Simulation summary

MS2 predicts that HfMnRhGe (F-43m) has a heat of formation of -0.63 eV per atom.
DFT (PBEsol) gives HLi3Se (Pm-3m) (ε_biax = +1% in the (111) plane) a strain energy per atom of 0.564 meV per atom and an average of the two in-plane principal stresses (tension taken as positive) of 1.032 GPa.
DFT (LDA) predicts that MgSe4Tl2 (P-42m) (remark: doubtful: the gap is so narrow that the bands may be inverted) has an electron band mass of 0.05 m₀.
DFT (r2SCAN) predicts that Al5FeHf (P4/mmm) (ε_biax = -1.2% in the (110) plane) (remark: doubtful: the average over energy may be far from the value at the Fermi level itself, and can even change the other way) has a DOS near E_F (about ±0.2 eV) of 0.360 states/eV per atom.
rev-vdW-DF2 gives chlorine (Cl) (I-43m) a theoretical direct band gap of 1.590 eV.
DFT (LDA) gives S2Sb6Te7 (C2/m) a theoretical energy gap of 0.00 eV.
hybrid DFT (HSE06) gives H6Rb2Si (Fm-3m) (at the lattice parameters of Cs2SiH6) a theoretical direct band gap of 3.219 eV, a Voigt–Reuss–Hill shear modulus of 6.94 GPa, a Young's modulus (Voigt–Reuss–Hill average) of 16.46 GPa, an elastic modulus C11 of 20.12 GPa, an elastic modulus C12 of 3.06 GPa and an elastic modulus C44 of 6.04 GPa.
DFT (r2SCAN) predicts that Mo2GaC (P-6m2) (+0.75% shear strain between [1-100] and [11-20]) has a theoretical energy gap of 0.00 eV. When unstrained Mo2GaC (P63/mmc) is measured, the band gap is 0 eV (a metal, no gap).
DFT (PBEsol) predicts that As3AuCa2Cu4 (P-4m2) has a heat of formation of -0.49 eV per atom.
DFT (r2SCAN) predicts that AgI3 (R-3m) (P = 6 GPa) has a V/N of 32.6 Å³ per atom.
LDA+SOC predicts that ZnIn2 (Fm-3m) has a DOS near E_F (about ±0.2 eV) of 0.368 states/eV per atom.
r2SCAN+rVV10 gives S2Se2SnW (C2/m) an a-axis length of 13.27 Å, a b lattice parameter of 3.504 Å, a unit cell dimension c of 6.645 Å, a ρ of 6.277 g/cm³, an average nearest-neighbor distance of 2.501 Å and an angle β between the conventional lattice vectors a and c of 116.0 degrees.
DFT (r2SCAN) predicts that Al2AsIn2P5 (I-4m2) has a heat of formation of -0.30 eV per atom.
HLE17 predicts that CsGaTe2 (Ama2) (+0.75% [100]/[001] shear strain) has a theoretical direct band gap of 1.984 eV.
LDA+U gives F6TlU (R-3) a net spin moment of 0.12 Bohr magnetons per atom.
PET-OMat-S (machine-learned potential) gives Co4Ga3Ta (I4/mmm) a heat of formation of -0.31 eV per atom.
N12 gives half-Heusler BiNdNi a V/N of 23.8 Å³ per atom.
DFT (PBEsol) gives CSnTaZr (P-3m1) a DOS near E_F (about ±0.4 eV) of 0.388 states/eV per atom.
DFT (PBEsol) gives SrGa4Ge3 (P4/mmm) a heat of formation of -0.14 eV per atom.
DFT (r2SCAN) gives Bi2MgO4 (C2/m) (remark: doubtful) an electron band mass of 0.66 m₀.
PET-OMat-S (machine-learned potential) predicts that AlIn3Sb4 (Pmm2) has an E − E(I-42m ordering) of 2.277 meV per atom.
hybrid DFT (HSE06) predicts that BaZn2Si (R3m) has a heat of formation of -0.18 eV per atom.
DFT (r2SCAN) predicts that MoSe6Sr3 (P2_1/c) has a heat of formation of -1.36 eV per atom.
PET-OMat-S (machine-learned potential) gives Se4SnZn3 (I-42m) a heat of formation of -0.53 eV per atom.
DFT (LDA) predicts that AsB4N3 (Amm2) has a V/N of 7.6 Å³ per atom.
PET-OMat-S (machine-learned potential) gives CeIrAl4Sn2 (P4/mmm) a V/N of 21.5 Å³ per atom.
vdW-DF-cx gives Ca5MgSTe5 (Cm) a theoretical direct band gap of 2.249 eV.
MACE-MPA-0 (machine-learned potential) predicts that EuMg5 (F-43m) (remark: without LO-TO splitting) has a highest phonon wavenumber at q = 0 (without LO–TO splitting) of 304 cm^-1.
r2SCAN+D4+SOC gives Cs2F6NNa (Fm-3m) (P = 6 GPa) a V/N of 14.1 Å³ per atom.
DFT (r2SCAN) gives hexagonal tantalum diboride (uniaxially strained by -1.5% along [0001]) a V/N of 9.1 Å³ per atom. Experiment gives unstrained TaB2 (P6/mmm) a volume of 8.93 Å³/atom (diffraction).
hybrid DFT (HSE06) gives chromium trihydride (CrH3) (Pm-3m) a net spin moment of 0.70 Bohr magnetons per atom.
DFT (PBEsol) predicts that InO3Sb (Pnma) has an aggregate shear-wave velocity V_S of 2.794 km s⁻¹ and a θ_D from the mean sound velocity of 392.6 K.